DFT results

LaScO3 (P-6m2), at 3 GPa; B3LYP; computed energy gap 3.30 eV; vs observed: LaScO3 (Pnma) at ambient pressure: band gap 6.0 eV (onset of optical conductivity)
LuTl3 (Pm-3m); PW91 (remark: doubtful); average DOS within approximately ±0.2 eV of the Fermi level 0.500 states/eV per atom; mean magnitude of the group velocity on the Fermi surface 6.871 10⁵ m/s
δ-TiH2 (Fm-3m), at 6 GPa; DFT-PBE; average DOS within approximately ±0.2 eV of the Fermi level 0.562 states/eV per atom; mean magnitude of the group velocity on the Fermi surface 1.947 10⁵ m/s
perovskite KZnF3 (Pm-3m), at 3 GPa; PW91; cell volume per atom 13.3 Å³/atom; vs observed: KZnF3 (Pm-3m) at ambient pressure: volume 13.29 Å³/atom (diffraction)
B2 CuZn; DFT-r2SCAN; ρ(300 K) 4.0 μΩ-cm; vs observed: resistivity 5 μΩ cm
B2 RuAl; DFT (LDA); cell volume per atom 12.9 Å³/atom; vs observed: volume 13.39 Å³/atom (diffraction)
MoAl2 (P6/mmm); MACE-MPA-0 (machine-learned potential); cell volume per atom 15.0 Å³/atom
LiPN2 (I-42d); DFT-PBEsol; lowest zone-center optical phonon frequency (negative if imaginary) 317.8 1/cm; mean κ_lat (T = 300 K) 40.42 W/m·K; in-plane (⊥ c) lattice thermal conductivity at 300 K 39.26 W/m·K; κL,c(300 K) 42.74 W/m·K; average κL at 300 K (isotopically pure) 42.16 W/m·K